DFT results

Q: What does DFT-PBEsol give for CuAl2 (P-3m1)?
A: The density is 4.536 g cm⁻³, the avg. NN distance rNN is 2.547 Å, the cell parameter a is 2.832 Å, the unit-cell edge length c is 6.193 Å and the Cu-site bond length averaged over the 6 nearest neighbours is 2.547 Å.
When CuAl2 (I4/mcm) is measured, the density is 4.35 g/cm³.

Q: What does DFT-PBEsol give for As3Na (R-3m, rhombohedral)?
A: The density is 3.109 g cm⁻³, the avg. NN distance rNN is 2.444 Å, the cell parameter a is 5.148 Å, the unit-cell edge length c is 17.30 Å and the d_avg (As site to first-shell neighbours) is 2.245 Å.

Q: What does DFT-PBEsol give for CoW2 (Fm-3m, cubic)?
A: The density is 15.28 g cm⁻³, the avg. NN distance rNN is 2.469 Å, the cell parameter a is 5.702 Å and the W-site bond length averaged over the 4 nearest neighbours is 2.469 Å.

Task: estimate the DFT-PBEsol result for SiSr2 (Pnma, orthorhombic).
Answer: density 3.506 g cm⁻³, avg. NN distance rNN 3.167 Å, cell parameter a 7.972 Å, lattice parameter b 5.093 Å, unit-cell edge length c 9.487 Å and Si-site bond length averaged over the 9 nearest neighbours 3.362 Å
In experiments on SiSr2 (Pnma), a = 8.11, b = 5.15, c = 9.54 Å (diffraction, on the paper's own axes).

Q: What does DFT-PBEsol give for CuInO2 (I-42d, tetragonal)?
A: The density is 6.371 g cm⁻³, the avg. NN distance rNN is 2.063 Å, the cell parameter a is 4.697 Å, the unit-cell edge length c is 9.941 Å and the O-site bond length averaged over the 4 nearest neighbours is 2.074 Å.

Task: estimate the DFT-PBEsol result for Ga3Ta (Pm-3m, cubic).
Answer: density 10.30 g cm⁻³, avg. NN distance rNN 2.812 Å, cell parameter a 3.977 Å and Ta-site bond length averaged over the 12 nearest neighbours 2.812 Å

Q: What does DFT-PBEsol give for rock-salt TiC (Fm-3m) (-1.6% biaxial strain in the (001) plane)?
A: The density is 5.152 g cm⁻³, the avg. NN distance rNN is 2.112 Å, the d_min(C–first shell) is 2.112 Å, the maximum first-shell bond length around carbon is 2.163 Å and the lattice strain Δd/d0 of the (001) planes is 0.758 %.
In the lab, unstrained TiC (Fm-3m) shows a density of 4.9 g/cm³ (whisker).

Q: What does DFT-r2SCAN give for LiIn2Ge (Fm-3m)?
A: The density is 5.850 g cm⁻³, the avg. NN distance rNN is 3.055 Å, the cell parameter a is 7.054 Å and the In-site bond length averaged over the 8 nearest neighbours is 3.055 Å.

Task: estimate the DFT-PBEsol result for NiAs-type NiTe (P63/mmc).
Answer: density 8.742 g cm⁻³, avg. NN distance rNN 2.612 Å, cell parameter a 3.971 Å, unit-cell edge length c 5.182 Å and Ni-site bond length averaged over the 6 nearest neighbours 2.619 Å
As measured, it has a density of 8.5 g/cm³ (NiAs type, X-ray density, X-ray powder diffraction) and a = 3.965 Å (NiAs type, X-ray powder diffraction).

Q: What does DFT-PBEsol give for cubic Na3Sb?
A: The density is 3.069 g cm⁻³, the avg. NN distance rNN is 3.224 Å, the cell parameter a is 7.446 Å and the Na-site bond length averaged over the 8 nearest neighbours is 3.224 Å.
When Na3Sb (hexagonal, P63/mmc) is measured, the density is 2.67 g/cm³ (calculated from crystal structure).

Task: estimate the DFT-PBEsol result for BN (F-43m) (+2% biaxial strain in the (001) plane).
Answer: density 3.407 g cm⁻³, avg. NN distance rNN 1.578 Å, d_min(B–first shell) 1.578 Å, maximum first-shell bond length around boron 1.578 Å and lattice strain Δd/d0 of the (001) planes -0.930 %
As measured, unstrained BN (cubic (borazon), F-43m) has a density of 3.45 g/cm³ (single crystal).

Task: estimate the DFT-PBEsol result for delafossite CuO2Sc (R-3m, rhombohedral).
Answer: density 4.627 g cm⁻³, avg. NN distance rNN 1.891 Å, cell parameter a 3.207 Å, unit-cell edge length c 16.98 Å and Sc-site bond length averaged over the 6 nearest neighbours 2.111 Å
In the lab, it shows a = 3.22, c = 17.099 Å (delafossite).

Task: estimate the DFT-PBEsol result for B2NiW2 (Immm, orthorhombic).
Answer: density 14.65 g cm⁻³, avg. NN distance rNN 2.085 Å, cell parameter a 3.182 Å, lattice parameter b 4.532 Å, unit-cell edge length c 7.042 Å and Ni-site bond length averaged over the 4 nearest neighbours 2.080 Å

Q: What does DFT-PBEsol give for CoTe2 (Pnnm, orthorhombic)?
A: The density is 8.191 g cm⁻³, the avg. NN distance rNN is 2.547 Å, the cell parameter a is 5.275 Å, the lattice parameter b is 6.225 Å, the unit-cell edge length c is 3.878 Å and the Co-site bond length averaged over the 6 nearest neighbours is 2.557 Å.
As measured, it has a density of 8 g/cm³ (marcasite, from X-ray cell) and a = 5.318, b = 6.319, c = 3.886 Å (single crystal, 293 K, single-crystal X-ray diffraction, on the paper's own axes).

Q: What does DFT-PBEsol give for AlCoPtTi (P4mm, tetragonal)?
A: The density is 10.06 g cm⁻³, the avg. NN distance rNN is 2.572 Å, the cell parameter a is 3.101 Å, the unit-cell edge length c is 5.643 Å and the Pt-site bond length averaged over the 14 nearest neighbours is 2.806 Å.

Q: What does DFT-PBEsol give for B1 BaS (ε_biax = -1.6% in the (110) plane)?
A: The density is 4.502 g cm⁻³, the avg. NN distance rNN is 3.120 Å, the d_min(S–first shell) is 3.120 Å, the maximum first-shell bond length around sulfur is 3.165 Å and the lattice strain Δd/d0 of the (110) planes is 1.229 %.
As measured, unstrained BaS (cubic, Fm-3m) has a density of 4.25 g/cm³ (298 K).

Task: estimate the DFT-PBEsol result for ordered Nb0.75Ta0.25N (P-6m2, hexagonal).
Answer: density 10.26 g cm⁻³, avg. NN distance rNN 2.191 Å, cell parameter a 2.955 Å, unit-cell edge length c 11.04 Å and Ta-site bond length averaged over the 6 nearest neighbours 2.190 Å

Q: What does DFT-PBEsol give for half-Heusler PtSbSc?
A: The density is 9.552 g cm⁻³, the avg. NN distance rNN is 2.734 Å, the cell parameter a is 6.313 Å and the Pt-site bond length averaged over the 8 nearest neighbours is 2.734 Å.
As measured, it has a = 6.312 Å (powder).

Q: What does DFT-PBEsol give for NbP2 (C2/m, monoclinic)?
A: The density is 5.495 g cm⁻³, the avg. NN distance rNN is 2.448 Å, the cell parameter a is 8.817 Å, the lattice parameter b is 3.239 Å, the unit-cell edge length c is 7.491 Å and the β (conventional cell) is 118.9 deg.
Measurements on it find a density of 5.392 g/cm³ (X-ray).

Q: What does DFT-PBEsol give for ordered Cd0.25Zn0.75O (Cm, monoclinic)?
A: The density is 6.009 g cm⁻³, the avg. NN distance rNN is 1.996 Å, the cell parameter a is 12.19 Å, the lattice parameter b is 3.310 Å, the unit-cell edge length c is 5.767 Å and the β (conventional cell) is 117.8 deg.

Task: estimate the DFT-r2SCAN result for BiMgTl (P4/nmm, tetragonal).
Answer: density 7.772 g cm⁻³, avg. NN distance rNN 3.118 Å, cell parameter a 4.923 Å, unit-cell edge length c 7.717 Å and Tl-site bond length averaged over the 9 nearest neighbours 3.583 Å

Q: What does DFT-PBEsol give for HfMoN2 (P-6m2, hexagonal)?
A: The density is 11.70 g cm⁻³, the avg. NN distance rNN is 2.189 Å, the cell parameter a is 2.928 Å, the unit-cell edge length c is 5.780 Å and the Mo-site bond length averaged over the 6 nearest neighbours is 2.152 Å.

Task: estimate the DFT-PBEsol result for Al3As2N (I-4m2, tetragonal).
Answer: density 3.829 g cm⁻³, avg. NN distance rNN 2.213 Å, cell parameter a 3.743 Å, unit-cell edge length c 15.15 Å and N-site bond length averaged over the 4 nearest neighbours 2.031 Å

Q: What does DFT-PBEsol give for cubic K3Sb?
A: The density is 2.737 g cm⁻³, the avg. NN distance rNN is 3.611 Å, the cell parameter a is 8.340 Å and the K-site bond length averaged over the 8 nearest neighbours is 3.611 Å.
As measured, K3Sb (Fm-3m) has a density of 2.59 g/cm³ (cubic, X-ray density) and a = 8.493 Å (cubic, BiF3 type).